Computed values

LAK gives BeTe in F-43m a volume of 23 Å³/atom. Experimentally, unstrained CuInSe2 (chalcopyrite, I-42d) has a band gap of 1.04 eV. DFT (PBE) gives CuInSe2 in #122 (in the CuInS2 lattice) a calculated E_g of 0.0 eV. LDA (VWN) predicts that GeP3 in #166 has an electronic density of states near the Fermi level (within about 0.2 eV) of 0.217 states/eV per atom. As measured, CdI2 (P63mc) has a smallest direct gap of 3.8 eV (at an unstated temperature, by optical reflectivity, on a single crystal). HSE06 hybrid DFT predicts that CdI2 in #166 has a calculated direct band gap of 3.112 eV.